First-principles data

Crystal & Space group & System & experiment & Method & Remark & Elastic Debye temperature [K] \\
\hline
HfTiN & #129 & at the lattice parameters of HfCrN & - & r²SCAN & doubtful & 493.6 \\
MgCdHgSe3 & #20 & at the lattice parameters of MgCdHgS3 & - & GGA-PBEsol & - & 161.7 \\
Pd4Cu5 & #71 & - & - & GGA-PBEsol & - & 334.5 \\
La4Al3In & #12 & - & - & HSE & - & 274.0 \\
BiAlO3 & P21/m & - & - & GGA-PBEsol & - & 344.6 \\
Ti3Ga3Al2 & #47 & - & - & HSEsol & - & 532.5 \\
hexagonal close-packed ruthenium & - & - & Debye temperature = 600 K (0 K) & MACE-MPA-0 (machine-learned potential) & - & 580.2 \\
HfCd & #129 & - & - & vdW-DF2 & - & 171.8 \\
Cs2SiCl5Br & #107 & - & - & GGA-PBEsol & - & 146.1 \\
Ta5Mn2 & #12 & - & - & GGA-PBEsol & - & 304.1 \\
Au9Li2Cu & #65 & - & - & GGA-PBEsol & - & 183.0 \\
MgAg2HfSe4 & I-4 & - & - & HSE12s & - & 161.8 \\
CsK3S2 & #115 & - & - & GGA-PBEsol & - & 174.4 \\
GeSi7 & #115 & - & - & r²SCAN & - & 599.1 \\
Co2BC3 & #69 & - & - & GGA-PBEsol & - & 796.8 \\
Mo4Mn5CrNi2 & #12 & - & - & HSE & - & 516.0 \\
Sc4AsSe4 & #12 & at the lattice parameters of Sc4AsTe4 & - & r²SCAN & - & 289.4 \\
BeCd3Se2Te2 & #25 & - & - & r²SCAN & - & 198.3 \\
NbCu2 & I4/mmm & - & - & HSE & - & 306.7 \\
Pb4CaO5 & #87 & - & - & GGA-PBEsol & - & 206.2 \\
MgNb3Ir2NiIn2 & #38 & - & - & r²SCAN & - & 343.9 \\
SiGe & #115 & - & - & GGA-PBEsol & - & 447.3 \\
La4Zn4SiGe3 & C2 & - & - & r²SCAN & - & 340.9 \\
monoclinic cobalt monogermanide & - & - & CoGe (P213): Debye temperature = 403 K (calorimetric, T^3 term of the low-temperature heat capacity) & GGA-PBEsol & - & 467.1 \\